First-principles data

- Al: EAM (force field) Hill shear modulus 25.63 GPa, isotropic Young's modulus in the Voigt–Reuss–Hill (VRH) scheme 69.01 GPa, C11 104.6 GPa, C12 59.94 GPa, C44 28.12 GPa [lab value: shear modulus = 26.5 GPa (fcc, polycrystal), Young's modulus = 70.3 GPa (293 K), C11 = 107 GPa (fcc, single crystal), C12 = 61 GPa (face-centred cubic, literature experiment), C44 = 28 GPa (fcc, single crystal, 300 K, literature measurements)]
- NbOTe (Cmmm): PET-OMat-S (machine-learned potential) Hill shear modulus 50.68 GPa, isotropic Young's modulus in the Voigt–Reuss–Hill (VRH) scheme 132.9 GPa
- Cd3ZnS3Se (P3m1): DFT-PBE Hill shear modulus 18.79 GPa, isotropic Young's modulus in the Voigt–Reuss–Hill (VRH) scheme 50.54 GPa, C11 79.60 GPa, C12 43.43 GPa, C13 36.83 GPa
- La2LuTaO7 (Cmmm): MACE-MPA-0 (machine-learned potential) Hill shear modulus 69.77 GPa, isotropic Young's modulus in the Voigt–Reuss–Hill (VRH) scheme 178.7 GPa
- CaHgF3 (R3c): PET-MAD-S 1.6 (machine-learned potential) Hill shear modulus 18.53 GPa, isotropic Young's modulus in the Voigt–Reuss–Hill (VRH) scheme 50.16 GPa, C11 98.37 GPa, C12 62.33 GPa, C13 45.66 GPa, C33 53.67 GPa
- Si3N2P2 (P21/m): PET-OMat-S (machine-learned potential) Hill shear modulus 63.29 GPa, isotropic Young's modulus in the Voigt–Reuss–Hill (VRH) scheme 156.6 GPa
- MgLi (Pm-3m), same cell size and shape as MgAg: MACE-MPA-0 (machine-learned potential) Hill shear modulus 18.53 GPa, isotropic Young's modulus in the Voigt–Reuss–Hill (VRH) scheme 46.43 GPa, C11 41.79 GPa, C12 26.04 GPa, C44 32.47 GPa
- TlSe (I4/mcm): DFT (LDA) (remark: doubtful) Hill shear modulus 15.23 GPa, isotropic Young's modulus in the Voigt–Reuss–Hill (VRH) scheme 39.90 GPa, C11 52.55 GPa, C12 22.37 GPa, C13 23.31 GPa, C33 76.03 GPa
- Ge2Si (P3m1): PET-OMat-S (machine-learned potential) Hill shear modulus 49.60 GPa, isotropic Young's modulus in the Voigt–Reuss–Hill (VRH) scheme 119.2 GPa, C11 140.7 GPa, C12 34.49 GPa, C13 25.47 GPa, C33 147.4 GPa
- InN: DFT-PBE Hill shear modulus 52.69 GPa, isotropic Young's modulus in the Voigt–Reuss–Hill (VRH) scheme 137.9 GPa, C11 197.6 GPa, C12 91.41 GPa, C13 75.05 GPa, C33 204.8 GPa [lab value: C12 = 104 GPa (298 K); InN (P63mc): C11 = 225 GPa (film, grazing-incidence inelastic x-ray scattering), C13 = 108 GPa (film, grazing-incidence inelastic x-ray scattering), C33 = 265 GPa (film, grazing-incidence inelastic x-ray scattering)]
- CuSnSb2 (R3m): PET-OMat-S (machine-learned potential) Hill shear modulus 11.31 GPa, isotropic Young's modulus in the Voigt–Reuss–Hill (VRH) scheme 31.26 GPa, C11 64.06 GPa, C12 43.06 GPa, C13 27.95 GPa, C33 69.48 GPa
- Sr2Hg4CdIn (R-3m): PET-MAD-S 1.6 (machine-learned potential) Hill shear modulus 8.00 GPa, isotropic Young's modulus in the Voigt–Reuss–Hill (VRH) scheme 22.46 GPa, C11 49.84 GPa, C12 34.27 GPa, C13 32.84 GPa, C33 52.38 GPa
- KAu3NI (P3m1): PET-OMAD-S (machine-learned potential) Hill shear modulus 7.86 GPa, isotropic Young's modulus in the Voigt–Reuss–Hill (VRH) scheme 21.14 GPa, C11 52.85 GPa, C12 41.08 GPa, C13 11.69 GPa, C33 18.14 GPa
- K2Ag2SeTe (P4mm): PBE+D3 Hill shear modulus 10.87 GPa, isotropic Young's modulus in the Voigt–Reuss–Hill (VRH) scheme 28.50 GPa, C11 47.70 GPa, C12 5.95 GPa, C13 19.26 GPa
- α-Sn (Fd-3m): MACE-MPA-0 (machine-learned potential) Hill shear modulus 10.71 GPa, isotropic Young's modulus in the Voigt–Reuss–Hill (VRH) scheme 29.25 GPa, C11 48.07 GPa, C12 30.22 GPa, C44 12.10 GPa, Voigt-Reuss-Hill Poisson ratio ν_VRH 0.365 [lab value: C11 = 69 GPa (semiconducting form), C12 = 29 GPa (diamond), C44 = 36.2 GPa (gray tin, 300 K); Sn (I41/amd): shear modulus = 20.8 GPa (polycrystal, rolled), Poisson's ratio = 0.33 (293 K, annealed); Sn (body-centred tetragonal, I41/amd): Young's modulus = 55 GPa]
- Zr3GeO8 (P2/m): MACE-MPA-0 (machine-learned potential) Hill shear modulus 83.70 GPa, isotropic Young's modulus in the Voigt–Reuss–Hill (VRH) scheme 219.1 GPa, Voigt-Reuss-Hill Poisson ratio ν_VRH 0.309, v_L (polycrystal) 7.568 km s⁻¹, S-wave velocity of the polycrystalline material 3.981 km s⁻¹, Debye temperature from elastic constants 572.2 K
- Mg4AsCl5 (P-62m): SevenNet-l3i5 (machine-learned potential) Hill shear modulus 12.23 GPa, isotropic Young's modulus in the Voigt–Reuss–Hill (VRH) scheme 33.07 GPa, C11 49.39 GPa, C12 39.14 GPa, C13 18.35 GPa, C33 85.57 GPa
- MnCoNi6 (P4/mmm): MACE-MPA-0 (machine-learned potential) Hill shear modulus 100.3 GPa, isotropic Young's modulus in the Voigt–Reuss–Hill (VRH) scheme 256.7 GPa, C11 285.4 GPa, C12 152.9 GPa, C13 147.3 GPa, C33 284.3 GPa
- Pb2SiGeO8 (Pm): SevenNet-l3i5+D3(BJ) (machine-learned potential) Hill shear modulus 75.10 GPa, isotropic Young's modulus in the Voigt–Reuss–Hill (VRH) scheme 191.0 GPa
- TiSn2PtSe8 (C2/m): MACE-MPA-0 (machine-learned potential) Hill shear modulus 13.70 GPa, isotropic Young's modulus in the Voigt–Reuss–Hill (VRH) scheme 35.34 GPa, Voigt-Reuss-Hill Poisson ratio ν_VRH 0.290, v_L (polycrystal) 2.795 km s⁻¹, S-wave velocity of the polycrystalline material 1.520 km s⁻¹, Debye temperature from elastic constants 170.5 K
- ZnHfO3 (R3c): DFT-PBE Hill shear modulus 77.20 GPa, isotropic Young's modulus in the Voigt–Reuss–Hill (VRH) scheme 200.2 GPa, C11 287.7 GPa, C12 126.6 GPa, C13 105.7 GPa
- Al4As3Sb (Amm2), on the lattice of Ga4As3Sb: DFT-PBEsol Hill shear modulus 36.02 GPa, isotropic Young's modulus in the Voigt–Reuss–Hill (VRH) scheme 92.21 GPa, Voigt-Reuss-Hill Poisson ratio ν_VRH 0.280, v_L (polycrystal) 5.493 km s⁻¹, S-wave velocity of the polycrystalline material 3.037 km s⁻¹
- Si3Ge2Sn (P3m1): DFT-PBEsol Hill shear modulus 47.85 GPa, isotropic Young's modulus in the Voigt–Reuss–Hill (VRH) scheme 117.6 GPa, C11 141.5 GPa, C12 39.70 GPa, C13 32.98 GPa, C33 155.8 GPa
- PtAl2 (P4/mmm): MACE-MPA-0 (machine-learned potential) Hill shear modulus 41.00 GPa, isotropic Young's modulus in the Voigt–Reuss–Hill (VRH) scheme 111.4 GPa, C11 232.9 GPa, C12 46.09 GPa, C13 99.13 GPa, C33 228.5 GPa
- Pt2NiCu3 (P-3m1): MACE-MPA-0 (machine-learned potential) Hill shear modulus 69.51 GPa, isotropic Young's modulus in the Voigt–Reuss–Hill (VRH) scheme 184.5 GPa, C11 306.5 GPa, C12 138.1 GPa, C13 112.5 GPa, C33 270.1 GPa
- ScAlN2 (P4/mmm): DFT (r2SCAN) Hill shear modulus 183.8 GPa, isotropic Young's modulus in the Voigt–Reuss–Hill (VRH) scheme 436.3 GPa, C11 503.9 GPa, C12 54.13 GPa, C13 140.8 GPa
- ordered Zr0.4Ti0.6N (C2/m): PET-OMAD-S (machine-learned potential) Hill shear modulus 138.3 GPa, isotropic Young's modulus in the Voigt–Reuss–Hill (VRH) scheme 350.1 GPa, Voigt-Reuss-Hill Poisson ratio ν_VRH 0.266, v_L (polycrystal) 8.251 km s⁻¹, S-wave velocity of the polycrystalline material 4.659 km s⁻¹, Debye temperature from elastic constants 708.5 K
- ZrWSi4 (F222): PET-OMat-S (machine-learned potential) Hill shear modulus 119.5 GPa, isotropic Young's modulus in the Voigt–Reuss–Hill (VRH) scheme 288.0 GPa
- Li2TaBiN4 (C2/m): MACE-MPA-0 (machine-learned potential) Hill shear modulus 54.87 GPa, isotropic Young's modulus in the Voigt–Reuss–Hill (VRH) scheme 140.2 GPa, Voigt-Reuss-Hill Poisson ratio ν_VRH 0.278, v_L (polycrystal) 4.722 km s⁻¹, S-wave velocity of the polycrystalline material 2.619 km s⁻¹, Debye temperature from elastic constants 380.1 K
- AgCo3 (Pmmm): PET-OMat-S (machine-learned potential) Hill shear modulus 60.01 GPa, isotropic Young's modulus in the Voigt–Reuss–Hill (VRH) scheme 157.9 GPa, Voigt-Reuss-Hill Poisson ratio ν_VRH 0.316, v_L (polycrystal) 4.902 km s⁻¹, S-wave velocity of the polycrystalline material 2.543 km s⁻¹, Debye temperature from elastic constants 362.9 K
- TiSi5N8 (I-4): GFN1-xTB (tight binding) Hill shear modulus 80.74 GPa, isotropic Young's modulus in the Voigt–Reuss–Hill (VRH) scheme 213.5 GPa, C11 275.5 GPa, C12 167.6 GPa, C13 159.7 GPa
- RbGe2AsBr2 (P-6m2): PET-OMat-S (machine-learned potential) Hill shear modulus 13.25 GPa, isotropic Young's modulus in the Voigt–Reuss–Hill (VRH) scheme 34.66 GPa, C11 41.24 GPa, C12 22.45 GPa, C13 20.07 GPa, C33 67.86 GPa